Simulation summary

[PBEsol] BaSrAl4O8 (P-31m, trigonal), neutral native Al interstitial, 42 atoms/cell: computed max. energy gap near EF = 1.947 eV, computed E_LUMO − E_HOMO = 0.499 eV
[HSE03] titanium trisulfide (P2_1/m, monoclinic): computed max. energy gap near EF = 0.881 eV, computed E_LUMO − E_HOMO = 0.881 eV; vs experimental value: band gap = 1.3 eV
[HSE06] Ga4N3P (Pm, monoclinic): computed max. energy gap near EF = 0.453 eV, computed E_LUMO − E_HOMO = 0.453 eV
[LDA] cubic Sc2O3 (Ia-3): computed max. energy gap near EF = 3.763 eV, computed E_LUMO − E_HOMO = 3.763 eV; vs experimental value: band gap = 6.0 eV (approximate)
[PBEsol] Mg3Cd2Zn3O8 (Pm, monoclinic), neutral vacancy on the Cd sublattice (site 2 of 2), 32 atoms/cell: computed max. energy gap near EF = 1.056 eV, computed E_LUMO − E_HOMO = 0.000 eV
[PBEsol] Sb4SSeTe4, neutral vacancy on the Sb sublattice (site 4 of 4) in a sheet, 20 atoms/cell: computed max. energy gap near EF = 0.584 eV, computed E_LUMO − E_HOMO = 0.000 eV
[DD-PBE0] KPbF2Br (C2/c, monoclinic): computed max. energy gap near EF = 6.404 eV, computed E_LUMO − E_HOMO = 6.404 eV
[HSE06] wurtzite MgSe (P63mc), Bi substituting for Se, 1 in 36: computed max. energy gap near EF = 1.374 eV, total spin moment ms of the cell = 1 μB, highest spin moment of any atom = 0.346 μB; vs experimental value: undoped MgSe (zincblende, F-43m): band gap = 4.0 eV
[HSE06] Ga4Al2N5P (Cm), C substituting for P, 1 in 6 (remark: doubtful: the cells may be in different spin or electronic states, so their differences needn't come from the stated change): computed max. energy gap near EF = 0.393 eV
[HSE06] Rb4AuBr3 (Cmmm, orthorhombic), neutral interstitial O atom, 32 atoms/cell: computed max. energy gap near EF = 2.928 eV, computed E_LUMO − E_HOMO = 2.928 eV
[PBEsol] MgZn7S5Se3 (P3m1, trigonal): computed max. energy gap near EF = 1.485 eV, computed E_LUMO − E_HOMO = 1.485 eV
[r²SCAN] Cd4Hg3Te7 (P1, triclinic): computed max. energy gap near EF = 0.367 eV, computed E_LUMO − E_HOMO = 0.367 eV
[B3LYP] InGa7P6As2 (Cm, monoclinic), Al incorporated on the Ga sublattice (site 4 of 7), doped with 7.14% aluminum (remark: doubtful: the cell isn't fully relaxed): computed max. energy gap near EF = 1.934 eV, computed E_LUMO − E_HOMO = 1.934 eV
[DD-r2SCANH] silicon carbide (P3m1, trigonal): computed max. energy gap near EF = 2.972 eV, computed E_LUMO − E_HOMO = 2.972 eV; vs experimental value: SiC (phase not stated): band gap = 3.26 eV
[r2SCAN+rVV10] Na2MnGeO4 (Pc, monoclinic), neutral vacancy on the Ge sublattice, 32 atoms/cell: computed max. energy gap near EF = 1.094 eV, computed E_LUMO − E_HOMO = 1.094 eV
[r²SCAN] Cs2FeNiC6N6 (Fm-3m), neutral Cs vacancy, 32-atom cell: computed max. energy gap near EF = 2.662 eV, computed E_LUMO − E_HOMO = 0.000 eV
[vdW-DF-cx] YAgSnTe3 (P2_1/m, monoclinic), neutral vacancy on the Te sublattice (next to 2 Sn and 3 Y), 24 atoms/cell: computed max. energy gap near EF = 0.363 eV, computed E_LUMO − E_HOMO = 0.363 eV
[HSE06+D3(BJ)] indium monotelluride (C2/m, monoclinic), neutral vacancy on the In sublattice (site 1 of 3), 36 atoms/cell: computed max. energy gap near EF = 0.831 eV, highest spin moment of any atom = 0.277 μB; vs experimental value: undoped InTe (I4/mcm): band gap = 0.22 eV (polycrystal, optical absorption)
[r2SCAN0] Na2CdSnS4 (I-4, tetragonal): computed max. energy gap near EF = 4.046 eV, computed E_LUMO − E_HOMO = 4.046 eV
[PBEsol] Li2NbO3 (C2/m, monoclinic), Mg incorporated on the Li sublattice (site 3 of 3), site fraction 1/12: computed max. energy gap near EF = 2.118 eV, computed E_LUMO − E_HOMO = 0.000 eV
[WC] NaLiY2F8 (Cmcm, orthorhombic), Cl incorporated on the F sublattice (next to 1 Na and 2 Y), site fraction 1/16: computed max. energy gap near EF = 6.408 eV, computed E_LUMO − E_HOMO = 6.408 eV
[DD-r2SCANH] Ge4SSe3 (P2_1/m, monoclinic), neutral S on the Se site (site 2 of 3), 32 atoms/cell: computed max. energy gap near EF = 1.503 eV, computed E_LUMO − E_HOMO = 1.503 eV; vs experimental value: GeS0.25Se0.75 (alloy, Pnma): band gap = 1.27 eV (nanostructure, diffuse reflectance)
[PBEsol] LiZn2AlO4 (I-42m), Si substituting for Al, 1 in 5: computed max. energy gap near EF = 2.406 eV, computed E_LUMO − E_HOMO = 0.000 eV
[HSE06] Ba2CaMoO6 (C2/m, monoclinic): computed max. energy gap near EF = 3.540 eV, computed E_LUMO − E_HOMO = 3.540 eV
[HSE06] MnNiF6 (R-3, rhombohedral), Sn incorporated on the Mn sublattice, site fraction 1/4: computed max. energy gap near EF = 3.448 eV, computed E_LUMO − E_HOMO = 3.448 eV, total spin moment ms of the cell = 17 μB, highest spin moment of any atom = 2.956 μB
[HSE06] NaC2O2 (P2_1/c, monoclinic), neutral vacancy on the Na sublattice, 40 atoms/cell: computed max. energy gap near EF = 3.508 eV, computed E_LUMO − E_HOMO = 0.052 eV, total spin moment ms of the cell = 1 μB, highest spin moment of any atom = 0.090 μB
[HSE06] In2Al3N5 (C2), Mg substituting for Al (site 1 of 2), 1 in 9: computed max. energy gap near EF = 2.107 eV, computed E_LUMO − E_HOMO = 0.409 eV, total spin moment ms of the cell = 1 μB, highest spin moment of any atom = 0.306 μB
[M05] wolframite-type magnesium molybdate: computed max. energy gap near EF = 5.072 eV, computed E_LUMO − E_HOMO = 5.072 eV; vs experimental value: MgMoO4 (C2/m): optical gap = 4.97 eV (the energy at which the edge's Urbach tails converge, from 100 to 500 K, by optical absorption, on a single crystal)
[GW (G₀W₀@r2SCAN)] potassium hexafluoropalladate(IV) (P-3m1, trigonal), neutral vacancy on the F sublattice, 27 atoms/cell: computed max. energy gap near EF = 4.996 eV, computed E_LUMO − E_HOMO = 4.996 eV
[TASK] In6AlP6As (P1): computed max. energy gap near EF = 1.845 eV, computed E_LUMO − E_HOMO = 1.845 eV
[GW (G₀W₀@PBEsol)] SnPtS3Se (C2/m, monoclinic), neutral S on the Se site, 48 atoms/cell: computed max. energy gap near EF = 1.387 eV, computed E_LUMO − E_HOMO = 1.387 eV
[HSE06] MgLa2GeO6 (R-3, rhombohedral), Sb incorporated on the Ge sublattice, site fraction 1/7: computed max. energy gap near EF = 4.192 eV, computed E_LUMO − E_HOMO = 1.302 eV, total spin moment ms of the cell = 1 μB, highest spin moment of any atom = 0.229 μB